Simulation summary

Q: What does Stillinger-Weber (force field) give for ordered ZnS0.5Se0.5 (P3m1) (+2% (0001) biaxial strain, out-of-plane dimension fixed)?
A: The lowest optical phonon frequency at Γ (imaginary shown as negative) is 97.35 cm-1.

Task: estimate the PBE+D3(BJ) result for CdPbI4 (P3m1) (+3.6% isotropic strain within the (0001) plane).
Answer: lowest optical phonon frequency at Γ (imaginary shown as negative) 16.63 cm-1

Task: estimate the DFT (PBEsol) result for caesium iodide (Fm-3m).
Answer: orientationally averaged electronic relative permittivity εr,∞ 2.877, zero-frequency electronic refractive index (directional average) 1.696 and birefringence (ne − no) 0.000
As measured, CsI (CsCl type, Pm-3m) has an electronic permittivity of 3.03. As measured, CsI (Pm-3m) has a refractive index of 1.7572 (at 1000 nm, 293 K).

Q: What does DFT (PBEsol) give for GaScY2N4 (R-3m) (uniaxially strained by -3% along [1-100])?
A: The hole eff. mass (directional harmonic avg.) is 0.591 mₑ, the total energy per atom referenced to zero strain is 8.026 meV atom⁻¹ and the σ_uniaxial (tensile > 0) is -7.176 GPa.